We ran r2SCAN on Ca4RuO6 (space group R-3c, #167) and found that its formation energy is -2.68 eV per atom.
In experiments on FeSi2 (Cmce), the formation enthalpy is -18.6 kcal/mol (298 K). When beta-FeSi2 is calculated with r2SCAN, the formation energy is -0.28 eV per atom.
We ran HSE06 on SmMoO4Cl (space group C2/m, #12) and found that its formation energy is -2.57 eV per atom.
Measurements on La2Sn2O7 (Fd-3m) find a formation enthalpy of -3091 kJ/mol (drop solution calorimetry with the oxides' enthalpies). When La2Sn2O7 (space group Fd-3m, #227) is calculated with r2SCANh, the formation energy is -2.83 eV per atom.
When K6Si2O7 (space group P21/c, #14) is calculated with r2SCAN+rVV10, the formation energy is -2.41 eV per atom.
We ran r2SCAN on LuAuO2 (space group R-3m) and found that its formation energy is -2.42 eV per atom.
When Hf15SiO32 (space group Im-3m, #229) is calculated with r2SCAN, the formation energy is -3.63 eV per atom.
We ran r2SCAN on Cu3Ni4GeV16O48 (space group C2, #5) and found that its formation energy is -2.20 eV per atom.
We ran r2SCAN+rVV10 on Mg2Al2Te2S3 (space group P-3m1, #164) and found that its formation energy is -1.16 eV per atom.
When CdBiSb (space group P1) is calculated with r2SCAN+rVV10, the formation energy is 0.06 eV per atom.
When Pt2HfSi (space group Pnma) is calculated with r2SCAN, the formation energy is -1.08 eV per atom.
We ran HSE06+D3 on RbInTe2 (space group I4/mcm, #140) and found that its formation energy is -0.86 eV per atom.
When Li2SnS3 (space group C2/c, #15) is calculated with r2SCAN+rVV10, the formation energy is -1.07 eV per atom.
We ran r2SCAN on Bi2TiO5 (space group Cmc21) and found that its formation energy is -2.08 eV per atom.
When Mn24ZrSi7O32F16 (space group Cm, #8) is calculated with r2SCAN+U, the formation energy is -2.67 eV per atom.
When K2SO3 (P-3m1) is measured, the formation enthalpy is -267.7 kcal/mol, or -1.935 eV/atom (291 K). We ran r2SCAN on K2SO3 (space group P-3m1, #164) and found that its formation energy is -1.86 eV per atom.